Calculated properties

Within PBEsol, CoAgCuPd [P3m1] is found to have a mass density of 9.442 g/cm³, a mean nearest-neighbor separation of 2.499 Å, a unit cell dimension a of 4.815 Å, a c-axis length of 8.851 Å and a mean separation ⟨d⟩ between palladium and its 9 closest neighbors of 2.651 Å.
Al2Ga2MgZnO8 [Imm2] was studied in r²SCAN, where its mass density equals 4.933 g/cm³, its mean nearest-neighbor separation equals 1.933 Å, its unit cell dimension a equals 5.763 Å, its b lattice parameter equals 5.838 Å, its c-axis length equals 8.225 Å and its mean separation ⟨d⟩ between zinc and its 4 closest neighbors equals 1.962 Å.
HfSnWGeO8 [Imm2] was studied in PBEsol, where its mass density equals 8.003 g/cm³, its mean nearest-neighbor separation equals 1.977 Å, its unit cell dimension a equals 6.624 Å, its b lattice parameter equals 6.687 Å, its c-axis length equals 6.387 Å and its mean separation ⟨d⟩ between tin and its 6 closest neighbors equals 2.089 Å.
Sn2SiGeSe8 [P-1] was studied in PBEsol, where its mass density equals 5.501 g/cm³, its mean nearest-neighbor separation equals 2.521 Å, its unit cell dimension a equals 6.421 Å, its b lattice parameter equals 6.482 Å, its c-axis length equals 7.076 Å and its mean separation ⟨d⟩ between germanium and its 6 closest neighbors equals 2.811 Å.
Hf3VO8 [Cm] was studied in r²SCAN, where its mass density equals 7.231 g/cm³, its mean nearest-neighbor separation equals 1.927 Å, its unit cell dimension a equals 12.89 Å, its b lattice parameter equals 3.909 Å, its c-axis length equals 6.806 Å and its β (conventional cell) equals 106.9 deg.
Within r²SCAN, CdHgMgTe3 [Imm2] is found to have a mass density of 5.723 g/cm³, a mean nearest-neighbor separation of 2.818 Å and a mean separation ⟨d⟩ between magnesium and its 4 closest neighbors of 2.797 Å.
Hf5Zr3C2N6 [Pm] was studied in r²SCAN, where its mass density equals 11.06 g/cm³, its mean nearest-neighbor separation equals 2.261 Å, its unit cell dimension a equals 5.606 Å, its b lattice parameter equals 3.235 Å, its c-axis length equals 10.72 Å and its β (conventional cell) equals 100.1 deg.
Within r²SCAN, Ta8NbWC10 [P2/m] is found to have a mass density of 13.82 g/cm³, a mean nearest-neighbor separation of 2.221 Å, a unit cell dimension a of 5.460 Å, a b lattice parameter of 3.151 Å, a c-axis length of 13.01 Å and a β (conventional cell) of 98.04 deg.
Y6Fe3Cu [P-3] was studied in PBEsol, where its mass density equals 5.901 g/cm³, its mean nearest-neighbor separation equals 2.734 Å, its unit cell dimension a equals 7.476 Å, its c-axis length equals 4.444 Å, its mean separation ⟨d⟩ between copper and its 2 closest neighbors equals 2.222 Å and its mean separation ⟨d⟩ between iron and its 2 closest neighbors equals 2.707 Å.
LaLuY2O6 [Pm] was studied in PBEsol, where its mass density equals 7.092 g/cm³, its mean nearest-neighbor separation equals 2.248 Å, its unit cell dimension a equals 5.809 Å, its b lattice parameter equals 3.664 Å, its c-axis length equals 6.466 Å and its β (conventional cell) equals 90.69 deg.
Within PBE, Y2In2Sc4AlGa3N12 [C2] is found to have a mass density of 5.822 g/cm³, a mean nearest-neighbor separation of 2.162 Å, a unit cell dimension a of 10.59 Å, a b lattice parameter of 9.557 Å, a c-axis length of 5.644 Å and a β (conventional cell) of 98.22 deg.
SnGeO4 [I41md] was studied in PBEsol, where its mass density equals 6.538 g/cm³, its mean nearest-neighbor separation equals 1.918 Å, its unit cell dimension a equals 6.520 Å, its c-axis length equals 6.102 Å, its mean separation ⟨d⟩ between tin and its 6 closest neighbors equals 2.042 Å and its mean separation ⟨d⟩ between germanium and its 6 closest neighbors equals 1.932 Å.
Within r²SCAN, Nb4SiCN2 [I4/mmm] is found to have a mass density of 7.360 g/cm³, a mean nearest-neighbor separation of 2.261 Å, a unit cell dimension a of 4.629 Å, a c-axis length of 9.260 Å, a mean separation ⟨d⟩ between carbon and its 6 closest neighbors of 2.267 Å and a mean separation ⟨d⟩ between silicon and its 6 closest neighbors of 2.363 Å.
Within PBE, Ga7AsP3Sb3 [R3] is found to have a mass density of 4.887 g/cm³, a mean nearest-neighbor separation of 2.462 Å, a unit cell dimension a of 10.91 Å, a c-axis length of 10.10 Å, a mean separation ⟨d⟩ between arsenic and its 4 closest neighbors of 2.497 Å and a mean separation ⟨d⟩ between phosphorus and its 4 closest neighbors of 2.419 Å.
Sn4Ge10SiC [Pm] was studied in PBEsol, where its mass density equals 5.456 g/cm³, its mean nearest-neighbor separation equals 2.407 Å, its unit cell dimension a equals 7.018 Å, its b lattice parameter equals 4.023 Å, its c-axis length equals 13.38 Å and its β (conventional cell) equals 90.43 deg.
Within PBEsol, Tl6TaNbSe8 [P-43m] is found to have a mass density of 7.471 g/cm³, a mean nearest-neighbor separation of 2.693 Å, a unit cell dimension a of 7.796 Å, a mean separation ⟨d⟩ between niobium and its 4 closest neighbors of 2.399 Å and a mean separation ⟨d⟩ between tantalum and its 4 closest neighbors of 2.396 Å.
La2Zn [I4/mcm] was studied in r²SCAN, where its mass density equals 6.670 g/cm³, its mean nearest-neighbor separation equals 3.082 Å, its unit cell dimension a equals 8.227 Å, its c-axis length equals 5.049 Å and its mean separation ⟨d⟩ between lanthanum and its 15 closest neighbors equals 3.714 Å.
Na2PdAuPb2 [F222] was studied in PBEsol, where its mass density equals 9.263 g/cm³, its mean nearest-neighbor separation equals 2.920 Å, its mean separation ⟨d⟩ between gold and its 10 closest neighbors equals 2.941 Å and its mean separation ⟨d⟩ between palladium and its 10 closest neighbors equals 2.941 Å.
Within PBE, SiGeCO6 [P2] is found to have a mass density of 3.080 g/cm³, a mean nearest-neighbor separation of 1.504 Å, a unit cell dimension a of 4.858 Å, a b lattice parameter of 5.383 Å, a c-axis length of 4.874 Å and a β (conventional cell) of 118.0 deg.
Within PBE, orthorhombic PtGe is found to have a mass density of 13.20 g/cm³, a mean nearest-neighbor separation of 2.512 Å, a unit cell dimension a of 5.830 Å, a b lattice parameter of 3.735 Å, a c-axis length of 6.189 Å and a mean separation ⟨d⟩ between germanium and its 8 closest neighbors of 2.727 Å. When it is measured, a = 5.719, b = 3.697, c = 6.084 Å (diffraction, on the paper's own axes).
Se7S [Cm] was studied in PBE+D3(BJ), where its mass density equals 5.326 g/cm³, its mean nearest-neighbor separation equals 2.418 Å, its unit cell dimension a equals 8.324 Å, its b lattice parameter equals 5.380 Å, its c-axis length equals 8.144 Å and its β (conventional cell) equals 90.25 deg.
Within PBEsol, FeNi3B4 [Pm] is found to have a mass density of 7.341 g/cm³, a mean nearest-neighbor separation of 1.942 Å, a unit cell dimension a of 3.899 Å, a b lattice parameter of 2.962 Å, a c-axis length of 5.390 Å and a β (conventional cell) of 90.37 deg.
SnGeSi10 [Pm] was studied in r²SCAN, where its mass density equals 3.062 g/cm³, its mean nearest-neighbor separation equals 2.372 Å, its unit cell dimension a equals 5.542 Å, its b lattice parameter equals 3.921 Å, its c-axis length equals 11.78 Å and its β (conventional cell) equals 90.01 deg.
NbSb5O6 [I4/mmm] was studied in PBEsol, where its mass density equals 6.798 g/cm³, its mean nearest-neighbor separation equals 2.186 Å, its unit cell dimension a equals 6.442 Å, its c-axis length equals 9.390 Å, its mean separation ⟨d⟩ between niobium and its 4 closest neighbors equals 2.002 Å and its mean separation ⟨d⟩ between antimony and its 4 closest neighbors equals 2.367 Å.